crystal  space group  case  expt.  method  remark  result
Hg6SeSTe4  C222  -  -  MS2  -  theoretical band gap 0.00 eV
L12 Fe3Ni  Pm-3m  -3.6% biaxial strain in the (111) plane  -  GGA-PBE  -  total magnetic moment per atom 1.27 μB per atom
HfSiO4  F-43m  on the lattice of TiSiO4  unstrained HfSiO4 (amorphous): band gap = 6.0 eV  HSE06 hybrid DFT  -  theoretical band gap 7.56 eV
Cs2 F6 Pd1  Fm-3m  under uniaxial strain of +2% in the [111] direction, other dimensions fixed  -  SCAN  -  me* 3.31 m₀
fluorite-type NiSi2  -  -  volume = 13.17 Å³/atom (diffraction)  GGA-PBEsol  -  atomic volume 13.0 A^3/atom
F8 Ge1 Sn1  C2/m  -  -  r2SCAN+rVV10  -  me* 0.59 m₀
Ga3 In1 N4  R3m  -  -  DFT-LDA  -  me* 0.08 m₀
HfSi5C6  P3m1  -  -  GFN1-xTB (tight binding)  -  bulk modulus B0 176 GPa
cubic CsPbBr3  Pm-3m  -  a = 5.87 Å (diffraction); CsPbBr3 (orthorhombic, Pnma): density = 4.86 g/cm³  GGA-PBEsol  -  volumetric mass density 4.731 g/cm^3; average nearest-neighbor distance 3.185 Å; lattice parameter a 5.882 Å; shortest interatomic distance involving Pb 2.941 Å
TiVO4  -  sheet, +0.75% uniaxial strain in its plane, at right angles to a shortest lattice vector  -  GGA-PBEsol  -  lattice parameter a 2.905 Å; lattice parameter b 5.113 Å; average nearest-neighbor distance 1.937 Å; vertical distance between the top and bottom atoms 1.933 Å; shortest center-to-vertex distance in the Ti coordination polyhedron 1.949 Å; longest Ti–X distance (X = first-shell neighbor) 1.979 Å
Mo1 O8 Ta1 V1  Cm  -  -  r2SCAN+rVV10  -  hole effective mass (harmonic mean over directions) 2.285 m₀
Ba2 O6 Sn1 Ti1  Fm-3m  with the lattice vectors of Ba2ZrSnO6  -  GGA-PBE  -  theoretical smallest valence-to-conduction band gap at the same k-point 2.085 eV
Al1 Cu2 Ti3  Pmmn  [010] axis strained uniaxially by +1.6%  -  r2SCAN meta-GGA  -  longest Ti–X distance (X = first-shell neighbor) 3.025 Å
Re1 Se4 Ta1  P-6m2  -  -  optB88-vdW  -  atomic volume 22.0 A^3/atom
As1 Bi1 Se2 Te1  -  two-dimensional (2D) nanosheet, -2% equibiaxial in-plane strain  -  GGA-PBE  doubtful  ionization energy 5.70 eV
orthorhombic SrRuO3  -  under +4.5% shear between [010] and [001]  unstrained SrRuO3 (orthorhombic distorted perovskite (GdFeO3 type), Pnma): saturation moment per atom = 0.28 μB (high-field magnetization)  GGA-PBE  -  total magnetic moment per atom 0.39 μB per atom
Hg1 Se1 Te1 Zn1  R3m  -  -  GGA-PBEsol  -  lowest optical phonon frequency at Γ (imaginary shown as negative) 22.88 1/cm
Ba2 O9 Sr1 Ti3  Cmmm  [010] axis strained uniaxially by -2.4%  -  rigid-ion Morse (force field)  -  atomic volume 12.4 A^3/atom
Al7GaN4P4  Pm  at 6 GPa  -  PET-OMat-S (machine-learned potential)  -  atomic volume 14.5 A^3/atom
Ge1 Ni3 Pt1 Si3  Pm  +2.4% biaxial strain parallel to (010), zero out-of-plane strain  -  GGA-PBEsol  -  N(E) within ~0.2 eV of EF 0.349 states/eV per atom; ⟨σ∥⟩ (tension positive) 8.023 GPa
ScGaO3  Pm-3m  -  -  GW (G₀W₀@PBE)  -  theoretical smallest valence-to-conduction band gap at the same k-point 3.619 eV
Si7 Sn1  P-43m  (001) plane strained biaxially by -0.5%  -  PET-OMAD-S (machine-learned potential)  -  lowest optical phonon frequency at Γ (imaginary shown as negative) 80.76 1/cm
LuTaO4  P21  -  LuTaO4 (P2/c): volume = 11.92 Å³/atom (diffraction)  GGA-PBE  -  atomic volume 11.8 A^3/atom
beta-P4S5  -  -  volume = 23.20 Å³/atom (diffraction)  rev-vdW-DF2  -  atomic volume 22.5 A^3/atom